Computed values

| formula | space group | case | method | volume [Å³ per atom] | measured |
|---|---|---|---|---|---|
| As1 Cd1 P1 Rb4 | R3m | - | DFT (PBEsol) | 40.4 | - |
| MgZnSn2O6 | R3 | at 4 GPa | DFT (PBEsol) | 11.1 | - |
| LiNbO3-type lithium tantalate | - | +1% [11-20] uniaxial strain | DFT-LDA | 10.2 | unstrained LiTaO3 (R3c): volume = 10.56 Å³/atom (diffraction) |
| Hg1 N2 Si1 | P3m1 | - | DFT (PBE) | 12.7 | - |
| 3C-germanium carbide | - | - | DFT (PBEsol) | 11.9 | - |
| As1 Ca2 Li2 Sb1 | Pmm2 | +2.4% [100] uniaxial strain | DFT (PBE) | 24.3 | - |
| NaHgH3 | Pm-3m | - | PET-MAD-S 1.6 (machine-learned potential) | 12.4 | - |
| Pt3 V1 | Pm-3m | - | AM05 | 14.4 | volume = 14.49 Å³/atom (diffraction) |
| pyrite-type palladium diantimonide | - | - | DFT (PBE) | 23.6 | volume = 22.45 Å³/atom (diffraction) |
| PbZnSSe | P4/mmm | - | DFT (PBE) | 23.6 | - |
| γ-TiAl | P4/mmm | - | DFT (PBEsol) | 15.8 | - |
| Ga4Al4N7As | Pm | at 3 GPa | PET-OMat-S (machine-learned potential) | 12.2 | - |
| ordered Mg0.4Hg0.6Se | Imm2 | - | DFT (PBEsol) | 27.8 | - |
| barium | I4/mmm | - | DFT-LDA | 50.2 | Ba (Im-3m): volume = 63.44 Å³/atom (300 K, diffraction) |
| Al1 As2 Bi2 In3 | Cm | - | PET-OMat-S (machine-learned potential) | 32.9 | - |
| SbO2 | P42/mnm | - | DFT (PBEsol) | 13.5 | SbO2 (Pna21): volume = 12.83 Å³/atom (diffraction) |